Calculated properties

When Cr4CdSb3O12 [Im-3] is calculated with PBE+U, the lattice constant a is 7.753 Å.

We ran PBE+D3(BJ) on Ga2AlB3N6 [Amm2] (at 3 GPa) and found that its calculated band gap is 2.3 eV.

When MoRuSi [P-62m] is calculated with PET-OMat-S (machine-learned potential) (remark: without LO-TO splitting), the highest zone-center phonon frequency is 434 cm⁻¹.

When BaK2S2 [P-3m1] is calculated with r2SCAN+D3(BJ) (remark: without LO-TO splitting), the highest zone-center phonon frequency is 210 cm⁻¹.

We ran DFT (LDA) on TaSiC2 [P63mc] and found that its density of states within about 0.2 eV of the Fermi level is 0.342 states/eV per atom.

When Ba2ZrSnO6 [P4/mmm] is calculated with rigid-ion Morse (force field) (remark: without LO-TO splitting), the highest zone-center phonon frequency is 846 cm⁻¹.

We ran vdW-DF-cx on LaLuSi2O7 [C2] and found that its calculated smallest direct gap is 4.725 eV.

When cubic ZrO2 is calculated with DFT-r2SCAN, the hole mass (harmonic mean over directions) is 0.709 m_e.

When CdSnSb2 [P3m1] (+3% uniaxial strain along [0001]) is calculated with DFT-PBEsol, the volume is 35 Å³ per atom.

We ran DFT-PBE on InGaZnO4 [R3m] (+1% uniaxial strain along [11-20]) and found that its mean electron effective mass is 0.18 electron masses. Measurements on unstrained InGaZnO4 (R-3m) find an electron mass of 0.2 m_e (Seebeck coefficient against carrier density).

When BaMn2SnO6 [P4/mmm] is calculated with DFT-PBEsol, the density of states within about 0.2 eV of the Fermi level is 0.230 states/eV per atom, the spin polarisation near the Fermi level is 84.64 % and the largest spin moment on one atom is 2.881 μB.

When Al4PAs2Sb [Cm] is calculated with PET-MAD-S 1.6+D3(BJ) (machine-learned potential), the elastic Debye temperature is 371.9 K.

When ordered Pt2Ge0.5Si0.5 [P-6m2] is calculated with SevenNet-0 (machine-learned potential) (remark: doubtful: it relaxed to a cell whose proportions differ from the given one's by over 8%), the elastic constant C11 is 35.27 GPa, the elastic constant C12 is 398.2 GPa, the elastic constant C13 is 162.3 GPa, the elastic constant C33 is 221.1 GPa and the elastic constant C44 is 9.75 GPa.

We ran PET-OMat-S (machine-learned potential) on Zr4Mo5Fe3 [C2/m] and found that its shear modulus (Hill average) is 44.91 GPa and its Young's modulus (Hill average) is 122.8 GPa.

We ran DFT-PBEsol on hexagonal Gd2O3 [P-3m1] and found that its density is 8.677 g/cm³, its mean distance to the nearest neighbour is 2.299 Å, its lattice constant a is 3.705 Å, its lattice constant c is 5.835 Å and its mean distance from the Gd site to its 7 nearest neighbours is 2.393 Å. When Gd2O3 (Ia-3) is measured, the density is 7630 kg/m³, or 7.63 g/cm³.

When SnGeSTe [Cm] (-2% uniaxial strain along [010]) is calculated with DFT-PBE, the longest distance from S to its first shell of neighbours is 2.731 Å and the mean transverse strain is 0.663 %.

We ran rev-vdW-DF2 on GeIn2Te4 [R3m] and found that its formation energy is -0.2 eV per atom.

We ran DFT-r2SCAN on ordered Hg0.5Cd0.5Te [R3m] and found that its bulk modulus is 40 GPa.

When Hf2SnSiO8 [Cmm2] (-0.75% biaxial strain in the (010) plane) is calculated with MACE-MPA-0 (machine-learned potential), the energy relative to the unstrained cell is 2.095 meV/atom and the mean in-plane stress, positive in tension is -3.961 GPa.

When MoReS2Se2 [Pm] (-2.4% biaxial strain in the (001) plane) is calculated with DFT-PBE, the density of states within about 0.4 eV of the Fermi level is 0.171 states/eV per atom.

We ran DFT-PBEsol on In2AlAs2Sb [P3m1] and found that its bulk modulus is 54 GPa.

We ran PET-OMat-S (machine-learned potential) on ordered GaP0.25As0.75 [I-42m] (-1.5% biaxial strain in the (001) plane) and found that its volume is 23 Å³ per atom.

We ran DFT-PBEsol on Ca3Ag3AsP2 [P-62c] and found that its formation energy is -0.8 eV per atom.

We ran PBE+D3(BJ) on WReSe4 [P-6m2] and found that its formation energy is -0.3 eV per atom.

When Sr2HfPbO6 [Fm-3m] is calculated with DFT (LDA) (remark: without LO-TO splitting), the highest zone-center phonon frequency is 854 cm⁻¹.

We ran PET-OMAD-S (machine-learned potential) on TiW [Pm-3m] (-0.5% biaxial strain in the (001) plane) and found that its volume is 15 Å³ per atom.

We ran LDA+U on Hf3PtS8 [P2/m] and found that its calculated smallest direct gap is 0.948 eV.

When CoNiGeSi [Pmn21] is calculated with DFT (LDA), the density of states within about 0.2 eV of the Fermi level is 0.329 states/eV per atom.

We ran DFT-r2SCAN on Ba3PbO [Pm-3m] (on the lattice of Sr3PbO) and found that its mean distance to the nearest neighbour is 2.801 Å and its mean distance from the Ba site to its 2 nearest neighbours is 2.586 Å.

We ran PET-OMat-S (machine-learned potential) on Pt3Hg3ZnSn [Pmm2] and found that its formation energy is 0.0 eV per atom.

We ran PBE+U on Cs2CrGe3O9 [P-1] and found that its lattice constant a is 7.243 Å, its lattice constant b is 7.245 Å and its lattice constant c is 10.46 Å.

When ZrTiV2N4 [P2/m] (+2.4% biaxial strain in the (001) plane) is calculated with revPBE (remark: doubtful), the density of states within about 0.2 eV of the Fermi level is 0.579 states/eV per atom.